Benchmark for C2H7ClN4S (P21/c)

Volume
- calculated, r2SCAN+rVV10: 10.35 Å³/atom
- measured: 10.93 Å³/atom (295 K, diffraction)